{"formula": "Co6PdNi", "sg": "Pmm2", "xc": "MACE-MPA-0 (machine-learned potential)", "bulk elastic modulus [GPa]": 194}
{"formula": "Sc2InSbO6", "sg": "R3", "xc": "SevenNet-0 (machine-learned potential)", "remark": "without LO-TO splitting", "highest Γ-point phonon frequency [cm^-1]": 628}
{"formula": "FrMnSb", "sg": "P4/nmm", "xc": "DFT-HSE06", "calculated lowest direct bandgap [eV]": 1.384, "highest spin magnetic moment among all atomic sites [Bohr magnetons]": 4.301}
{"formula": "WC-type tantalum nitride", "case": "(10-10)-plane biaxial strain: -3.6%, cell clamped out of plane", "xc": "DFT-PBEsol", "density of states within about 0.2 eV of the Fermi energy [states/eV per atom]": 0.046, "strain energy per atom [meV per atom]": 87.71, "half-trace of the in-plane stress tensor (compression negative) [GPa]": -39.95}
{"formula": "VMoP2", "sg": "P-3m1", "xc": "DFT (LDA)", "remark": "doubtful: it includes the strain energy of another functional's geometry", "formation energy from the elements [eV per atom]": -0.82}
{"formula": "LaMnSbO6", "sg": "P312", "case": "(0001)-plane biaxial strain: +1%", "xc": "PBEsol+U", "highest spin magnetic moment among all atomic sites [Bohr magnetons]": 3.057}
{"formula": "Ti3Co2Al3", "sg": "P-62m", "xc": "EAM (force field)", "remark": "doubtful: it relaxed to a cell whose proportions differ from the given one's by over 8%", "bulk elastic modulus [GPa]": 85}
{"formula": "C2Cl2FNS", "sg": "P212121", "measured": "volume = 20.56 Å³/atom (193 K, diffraction)", "xc": "PET-MAD-S 1.6+D3(BJ) (machine-learned potential)", "volume [Å3/atom]": 19.9}